Benchmark for NdMg3 (Fm-3m)

Volume. Calculations give 25.51 Å³/atom with DFT (PBE), 25.2 Å³/atom with MACE-MPA-0 (machine-learned potential), 26.53 Å³/atom with PBEsol+U, 25.36 Å³/atom with r2SCAN meta-GGA, 27.49 Å³/atom with HSE12, 25.47 Å³/atom with SevenNet-0 (machine-learned potential), 24.94 Å³/atom with SOGGA, 25.06 Å³/atom with DFT (PBEsol), 25.13 Å³/atom with r2SCAN+rVV10, 25.26 Å³/atom with LDA+U and 27.17 Å³/atom with HSE06 hybrid DFT. Experiment gives 25.23 Å³/atom (diffraction).

Lattice constant a. Calculations give 7.374 Å with DFT (PBEsol). In the lab it is 7.36 Å (β' fcc, semicoherent plate precipitates in Mg alloy), 7.41 Å (probably Fe3Al type (D0_3), originally reported as B32 structure), 7.391 Å (Fe3Al type (D0_3)) and 7.4 Å (β1, fcc, precipitate in Mg alloy).